Simulation summary

BaBiSe2F (P4/nmm) was studied in HSE06, where its lattice parameter a equals 4.254 Å, its cell length c equals 15.01 Å, its ρ equals 6.400 g/cm³ and its average nearest-neighbor distance ⟨dNN⟩ equals 2.705 Å.
Within PET-OMat-S (machine-learned potential), Mg12Ag2AlGa (Cmmm) ((001)-plane biaxial strain: +0.5%) is found to have a volume of 21.1 Å³ per atom.
Within rev-vdW-DF2, TaMo2O8 (P-3m1) is found to have a volume of 15.8 Å³ per atom.
Within PBEsol, YFe2Ge2 (I4/mmm) is found to have a DOS within ~0.2 eV of EF of 0.974 states/eV per atom, a spin polarisation in the vicinity of the Fermi level of -48.93 %, a largest on-site spin moment of 0.555 μ_B and an orbital moment m_orb of the most strongly magnetic element of 0.016 μ_B.
Ca4RhAl3 (Pmm2) (on the lattice of Ca4RhGa3) was studied in PBEsol, where its calculated electronic band gap equals 0.00 eV.
Within rev-vdW-DF2, ordered NiSi0.5Ge0.5 (Fm-3m) (external pressure of 4 GPa) is found to have a volume of 12.1 Å³ per atom.
Fe2NiB2 (P4/mbm) was studied in HISS, where its calculated electronic band gap equals 0.00 eV.
Experimentally, Mo2B (I4/mcm) has a volume of 12.15 Å³/atom (diffraction). Mo2B (P-31m) was studied in r2SCAN, where its volume equals 13.1 Å³ per atom.